Simulation summary

Q: What does r²SCAN give for hexagonal Mg3(BO3)F3 (P63/m)?
A: The mean atomic volume is 10.3 A^3/atom.
When it is measured, the volume is 10.41 Å³/atom (diffraction).

Q: What does r²SCAN give for Nd4GeTe3 (I4/mmm)?
A: The mean atomic volume is 31.4 A^3/atom.

Task: estimate the HSEsol result for monoclinic Sn2Te5 (C2/m).
Answer: mean atomic volume 34.0 A^3/atom

Q: What does r²SCANh give for NaLuO2 (R-3m)?
A: The mean atomic volume is 13.0 A^3/atom.